crystal  symmetry  system  functional  remark  volume per atom [Å³/atom]  experiment
Mg4Sn2S3Te3  P3m1  -  DFT-r2SCAN  -  24.0  -
orthorhombic SnPb2S3  Pmmn  -  DFT-HSE06  -  26.7  -
tetragonal CoTa  P4/nmm  -  DFT-r2SCAN  -  14.1  -
orthorhombic Fe2TaSc2  Cmmm  -  MACE-MPA-0 (machine-learned potential)  -  17.2  -
MgNbOsAl  F-43m  -  DFT-PBEsol  -  15.3  -
monoclinic C6H4BCl3N2Se  C2/m  -  rVV10  -  14.0  volume 14.43 Å³/atom (296 K, diffraction)
Ge8Bi2AsP3  Pm  -  r2SCAN+rVV10  -  20.5  -
Fe3As  Pm-3n  -  revTPSS  -  11.8  -
orthorhombic VMo3Se8  Imm2  -  r2SCAN+rVV10  -  20.5  -
Mg2Pt4AlGa3  C2  -  DFT-PBEsol  -  16.6  -
ScIn3AlN5  R3m  -  HISS  -  14.0  -
Ti2Fe2Ir2SnAl  P-4m2  -3% uniaxial strain along [110]  HISS  doubtful: the cells may be in different spin or electronic states, so their differences needn't come from the stated change  13.8  -
trigonal ordered Ta0.5Nb0.5Co2  P-3m1  -  PET-OMat-S (machine-learned potential)  -  12.7  -
NiAs-type TiTe  -  -  DFT-r2SCAN  -  21.3  volume 20.34 Å³/atom (diffraction)
trigonal Bi2MgO6  P-31m  -  vdW-DF2  -  14.0  -
tetragonal Au5MgP  P4/mmm  -  MS-B86bl  -  17.4  -